- monoclinic Ta5Mo(100) slab [C2/m, No. 12], slab thickness = 19.6 Å: DFT-r2SCAN near-Fermi-level density of states (DOS, window half-width ≈ 0.2 eV) 0.906 states/eV per atom
- hexagonal ZrNb3N4 [P-6m2, No. 187], point defect Zr_Nb× (site 1 of 2), simulation box of 32 atoms: DFT-r2SCAN near-Fermi-level density of states (DOS, window half-width ≈ 0.4 eV) 0.260 states/eV per atom
- Rb2OsF2Cl4 [C2/m], neutral Os-on-Rb antisite, 36-atom cell, from the pure elements: SevenNet-0 (machine-learned potential) defect formation energy 5.8 eV
- orthorhombic Rb4Zn2PbSn [Amm2, No. 38], point defect Sn_Pb×, 32-atom supercell, referenced to the pure elements: SevenNet-0 (machine-learned potential) defect formation energy -0.3 eV
- portlandite CaH2O2, point defect Ca_i×, 45-atom supercell, referenced to the pure elements: r2SCAN+D3(BJ) defect formation energy 2.2 eV
- wurtzite-stannite Cu2CdSiS4, point defect Nb_Si, 1 of 4 replaced: PBEsol0 calculated widest DOS gap near the Fermi level EF 1.940 eV, calculated electronic gap between occupied and empty levels 1.940 eV, total spin magnetic moment of the cell 1 μ_B, highest spin magnetic moment among all atomic sites 0.710 μ_B; vs experiment: undoped Cu2CdSiS4 (Pmn21): band gap = 2.52 eV (powder, UV/Vis/NIR diffuse reflectance)
- rhombohedral MgHg2Zn2Te5(11-20) slab [R3m, No. 160], slab thickness = 8.9 Å: MS0 CBM depth below vacuum 3.9 eV
- tetragonal Pt4PdAu [P4/mmm, No. 123], point defect Pt_Au×, simulation box of 24 atoms: DFT-r2SCAN mean outward relaxation of the nearest neighbours around the defect -0.021 angstrom, largest displacement of a host atom 0.043 angstrom
- tetragonal YIrPtSi2 [P4/nmm, No. 129], point defect V_Si× (4-fold site), 40-atom supercell, referenced to the pure elements: PET-OMat-S (machine-learned potential) defect formation energy 1.2 eV
- Fr2TlRhF6 [Fm-3m]: DFT-r2SCAN electron effective mass 1.05 m_e
- Ti3Cr2Si3 [P63/mcm], Nb substituting for Ti, 1 in 12: r2SCAN+SOC near-Fermi-level density of states (DOS, window half-width ≈ 0.4 eV) 0.730 states/eV per atom
- WMoS3Se, point defect As_S (site 2 of 3) in a sheet, 5.56% As-doped: DFT-r2SCAN (remark: doubtful) work function 5.7 eV
- diamond-cubic germanium [Fd-3m, No. 227], point defect Zn_Ge, 1 of 54 replaced: vdW-DF2 (remark: doubtful: it includes the strain energy of another functional's geometry) energy of substitution 0.5 eV
- monoclinic HfTiNb2Co2Si4 [Cm, No. 8]: DFT-PBEsol volume per atom 14 Å3/atom
- α-silver aluminium oxide, point defect Ni_Al, 1 of 7 replaced: DFT-PBEsol energy of substitution 5.8 eV
- rhombohedral Hf2Ti2CN3 [R3m, No. 160], point defect Hf_Ti× (next to 6 N), 32-atom supercell, referenced to the pure elements: PET-OMat-S (machine-learned potential) defect formation energy -0.2 eV
- tetragonal GdAu2Si2(100) slab [I4/mmm, No. 139], slab thickness = 4.2 Å: DFT-HSE06 calculated band-gap energy 0.0 eV
- monoclinic Sr2Sc2O5(110) slab [C2/m, No. 12], slab thickness = 7.7 Å: DFT-PBEsol E_vac − E_VBM 3.9 eV
- tetragonal Pt9ZnSn2 [P4/mmm, No. 123]: DFT-r2SCAN near-Fermi-level density of states (DOS, window half-width ≈ 0.4 eV) 0.529 states/eV per atom
- trigonal RbGaSbH [P3m1, No. 156]: N12 (remark: doubtful) one-third of the trace of the high-frequency dielectric tensor 11.46, n_avg (long-wavelength limit, mean over directions) 3.385
- tetragonal Sr2Mg5Si3 [P4mm, No. 99], point defect V_Si× (site 2 of 3), 30-atom supercell, referenced to the pure elements: DFT-HSE06 (remark: doubtful: it includes the strain energy of another functional's geometry) defect formation energy 1.4 eV
- orthorhombic InGaAsSb [Pmn2_1, No. 31], point defect V_Ga×, 32-atom supercell, referenced to the pure elements: DFT-HSE06 (remark: doubtful: it includes the strain energy of another functional's geometry) defect formation energy 3.3 eV
- ZrTiPd14 [P4/mmm], neutral Pd vacancy (site 4 of 5), 32-atom cell: DFT-HSE06 near-Fermi-level density of states (DOS, window half-width ≈ 0.4 eV) 0.520 states/eV per atom
- monoclinic InGa5As5Sb [Pm, No. 6], point defect Cu_i×, 24-atom supercell, referenced to the pure elements: DFT-r2SCAN (remark: doubtful) defect formation energy 1.9 eV